Formula & Space group & Case & Functional & Volume per atom [Å³ per atom] & observed \\
\hline
Nb$_3$Rh & Pm$\bar{3}$n & - & SG4 & 16.6 & volume 16.73 Å³/atom (diffraction) \\
LiNbO3-type MgTiO3 & R3c & -1% biaxial strain in the (10-10) plane & MACE-MPA-0 (machine-learned potential) & 10.5 & unstrained MgTiO3 (R-3): volume 10.25 Å³/atom (diffraction) \\
TaPt$_2$ & Cmcm & - & DFT-PBEsol & 15.9 & volume 15.90 Å³/atom (diffraction) \\
Ga$_4$SnAs$_2$Se & I$\bar{4}$2m & - & DFT-r2SCAN & 24.8 & - \\